{"compound": "Ga2PN", "space_group": "P-4m2", "method": "HSE06 hybrid DFT", "theoretical Eg [eV]": 0.34}
{"compound": "magnesium telluride (MgTe)", "space_group": "Cm, No. 8", "method": "r2SCAN meta-GGA", "theoretical Eg [eV]": 3.14, "lab value": "MgTe (F-43m): band gap = 3.67 eV (2 K)"}
{"compound": "Ni3AgAu2In6", "space_group": "R-3", "method": "r2SCAN meta-GGA", "theoretical Eg [eV]": 0.00}
{"compound": "sodium lithium silver iodide (NaLi₂AgI₄)", "space_group": "I4̄2m, No. 121", "method": "AK13", "theoretical Eg [eV]": 5.07}
{"compound": "Ag-Au-Al compound AgAu₂Al", "space_group": "Cm, No. 8", "system": "constrained to the MgAu₂Al lattice", "method": "HISS+SOC", "theoretical Eg [eV]": 0.00}
{"compound": "tin tantalum niobium oxide (SnTaNbO₆)", "space_group": "Cm, No. 8", "system": "biaxial ε∥ = +0.5%, (001) plane", "method": "HSE06 hybrid DFT", "theoretical Eg [eV]": 3.31}
{"compound": "Cs2NaRhF6", "space_group": "Fm-3m", "system": "+1.5% biaxial strain in the (001) plane", "method": "HSE06 hybrid DFT", "theoretical Eg [eV]": 4.38}
{"compound": "titanium tungsten antimonide (TiW₂Sb)", "space_group": "P4₂/mmc, No. 131", "method": "rev-vdW-DF2", "theoretical Eg [eV]": 0.00}
{"compound": "scandium copper oxide (ScCuO₂)", "space_group": "C2/m, No. 12", "method": "HSE06 hybrid DFT", "theoretical Eg [eV]": 3.63, "lab value": "ScCuO2 (3-layer polytype, R-3m): optical gap = 3.88 eV (powder, UV-vis absorption spectra)"}
{"compound": "Mn₂La₂O₃S₂", "space_group": "I4/mmm, No. 139", "system": "constrained to the La₂Fe₂O₃S₂ lattice", "method": "DFT (PBEsol)", "theoretical Eg [eV]": 0.00}
{"compound": "Zr2SSeTe2", "space_group": "R3m", "method": "rVV10", "theoretical Eg [eV]": 0.29}
{"compound": "Sc-Rh-Au compound ScRhAu₂", "space_group": "I4/mmm, No. 139", "method": "DFT (PBEsol)", "theoretical Eg [eV]": 0.00}
{"compound": "Ba₂KAsO₅", "space_group": "Immm, No. 71", "method": "HSE06 hybrid DFT", "theoretical Eg [eV]": 3.77}
{"compound": "MoLaNAs", "space_group": "P4/nmm, No. 129", "system": "constrained to the LaRuNAs lattice", "method": "HSE06 hybrid DFT", "theoretical Eg [eV]": 0.00}
{"compound": "Ta-Au-Zn compound Ta₃AuZn₂", "space_group": "P4/mmm, No. 123", "system": "constrained to the Ta₃CuZn₂ lattice", "method": "DFT (PBEsol)", "theoretical Eg [eV]": 0.00}
{"compound": "MgHgZn2O4", "space_group": "P3m1", "method": "r2SCAN meta-GGA", "remark": "doubtful: the gap is so narrow that the bands may be crossed or inverted", "theoretical Eg [eV]": 0.09}
{"compound": "GeH3Cl", "space_group": "Cmc21", "method": "evGW@r²SCAN", "theoretical Eg [eV]": 8.98}
{"compound": "In2S3", "space_group": "Imm2", "system": "+1% uniaxial strain along [100]", "method": "HSE06 hybrid DFT", "theoretical Eg [eV]": 1.89, "lab value": "unstrained In2S3 (beta, tetragonal, I41/amd): band gap = 2.0 eV (single crystal, optical absorption)"}
{"compound": "molybdenum arsenide (MoAs₂)", "space_group": "C2/m, No. 12", "system": "+2.25% [001]/[010] shear strain", "method": "HISS", "theoretical Eg [eV]": 0.00, "lab value": "unstrained MoAs2 (C2/m): band gap = 0 eV (a metal, no gap)"}
{"compound": "potassium thallium tantalum selenide (K₂TlTaSe₄)", "space_group": "I4̄2m, No. 121", "system": "biaxial ε∥ = -2.4%, (001) plane", "method": "HSE06 hybrid DFT", "theoretical Eg [eV]": 2.88}
{"compound": "Ti₃S₄Se₂", "space_group": "P3m1, No. 156", "system": "constrained to the Ge₃S₄Se₂ lattice", "method": "r2SCAN meta-GGA", "theoretical Eg [eV]": 0.00}
{"compound": "Zn₄Be₂S₂TeSe₃", "space_group": "C2, No. 5", "method": "HSE06 hybrid DFT", "theoretical Eg [eV]": 2.77}
{"compound": "barium scandium oxide (Ba₂Sc₂O₅)", "space_group": "C2/m, No. 12", "method": "HSE06 hybrid DFT", "theoretical Eg [eV]": 5.20}
{"compound": "Zr-Cd-Ag compound Zr₆CdAg", "space_group": "Pm3̄, No. 200", "method": "DFT (PBEsol)", "theoretical Eg [eV]": 0.00}
{"compound": "Hf-Ti-Ag compound HfTi₂Ag₃", "space_group": "P4/mmm, No. 123", "system": "constrained to the HfTi₂Zn₃ lattice", "method": "DFT (PBEsol)", "theoretical Eg [eV]": 0.00}
{"compound": "Ba₂LiO₆I", "space_group": "Fm3̄m, No. 225", "method": "EV93", "theoretical Eg [eV]": 3.03}
{"compound": "YPSe4", "space_group": "P-1", "method": "HSE06+D3", "theoretical Eg [eV]": 2.19}
{"compound": "Pb4Ge2S3Se3", "space_group": "C2/m", "method": "HSE06 hybrid DFT", "theoretical Eg [eV]": 0.67}
{"compound": "SiC", "space_group": "Cmmm", "system": "at 3 GPa", "method": "HSEsol", "theoretical Eg [eV]": 0.00, "lab value": "SiC (P63mc) at ambient pressure: band gap = 3.33 eV (optical)"}
{"compound": "Mn-Co-Ni compound MnCoNi₄", "space_group": "Pmm2, No. 25", "system": "under 10 GPa", "method": "HSE06 hybrid DFT", "remark": "doubtful: the cell isn't fully relaxed", "theoretical Eg [eV]": 0.00}
{"compound": "Cu2AuAg6Sn3", "space_group": "C2/m", "method": "r2SCAN meta-GGA", "theoretical Eg [eV]": 0.00}
{"compound": "Nb-Ru-Co compound NbRuCo₂", "space_group": "P4/mmm, No. 123", "method": "DFT (PBEsol)", "theoretical Eg [eV]": 0.00}